Simulation summary

Rb₂ZnTiO₄ (No. 82) by a fit to the RPA's screening (on r²SCAN's bands) -> range-separation parameter μ 1.34 Å⁻¹
KGa₂H₂Te (No. 8) by r2SCAN -> enthalpy of formation -0.36 eV atom⁻¹
Hf₅Si₃N (No. 63) by r²SCAN+rVV10 -> V/N 16.2 Å3/atom
NiBi₃ (No. 62) by r2SCAN -> V/N 27.6 Å3/atom
Ba₂OS (No. 129) by rev-vdW-DF2 -> mass density 4.81 g/cm^3, E_compound − E_competing phases 103 meV per atom
AlSeF (No. 187) by r²SCAN+rVV10 with independent particles and HSE06's gap, where absorption reaches 1 per μm -> photon energy at which the absorption coefficient reaches 1 μm⁻¹ 4.44 eV
Li2CdF4 (C2/m) by rev-vdW-DF2 -> magnetic moment per atom 0.00 μB/atom
Cu₂ZrS₃ (No. 51) by r2SCAN -> smallest principal value of the conduction-band effective mass tensor 0.40 m_0, electron effective mass in the heaviest direction 1.11 m_0, DOS effective mass of electrons mde 0.52 m_0, energy separation to the next conduction band at the CBM 0.36 eV, smallest vertical gap to the next band up among states near the conduction band edge 0.21 eV, energy separation between the CBM and the opposite-spin conduction band edge 0.00 eV
TiReRuGa (No. 216) by r²SCAN, for the best-conducting or the mean polarisation -> lowest plasmon excitation energy (polarization-averaged or polarized along the best-conducting direction) 10.23 eV
ScZn₂Ga₃ (No. 164) by r2SCAN -> enthalpy of formation -0.30 eV atom⁻¹
NaLiCo2S4 (P-3m1) by r²SCANh -> enthalpy of formation -0.89 eV atom⁻¹
Li₃Ca₄IrN₄ (No. 65) by r2SCAN -> electrical resistivity at 300 K 7.0 micro-ohm cm
RbCuO (Cmcm) by rev-vdW-DF2 -> V/N 23.6 Å3/atom [experiment: RbCuO (I4/m): volume = 22.12 Å³/atom (diffraction)]
Cs₂PdPb₆ (No. 189) by r²SCAN+rVV10, from the Fermi surface -> mean plasma frequency 2.80 eV
Cr(SH)S (R3m) by HSE06 -> calculated energy gap 2.57 eV
CuHS (No. 129) by r²SCAN+D4 -> magnetic moment per atom 0.00 μB/atom
AgSbSe₂ (No. 15) by r2SCAN -> enthalpy of formation -0.24 eV atom⁻¹ [experiment: AgSbSe2 (Fm-3m): formation enthalpy = -91 kJ/mol (298 K, EMF)]
PbCN2 (C2/m) by HSE06 -> calculated energy gap 2.17 eV
Sc₄SnCN₂ (No. 156) by r2SCAN -> enthalpy of formation -1.41 eV atom⁻¹
Sr₃O(O₂)₂ (No. 12) by r2SCAN -> r2SCAN high-frequency relative permittivity 3.26
L12 ScAl₃ by r2SCAN -> enthalpy of formation -0.48 eV atom⁻¹ [experiment: formation enthalpy = -174 kJ/mol (L12 ordered cubic, 300 K)]
Sc₂AlSi₂ (No. 127) by PBEsol, at 300 K with vibrations -> PBEsol volume at room temperature including vibrational effects 17.19 Å3/atom
BaHfN₂ (No. 129) by r²SCAN+rVV10 -> conduction-band effective mass 0.32 m_0
Ga₃Si₅P₂ (No. 160) by PBEsol -> direction-averaged CLTE (PBEsol, full QHA, T = 300 K) 2.2 ppm/°C, fraction of the positive thermal expansion canceled by negative-Grüneisen modes at room temperature (PBEsol) 59 %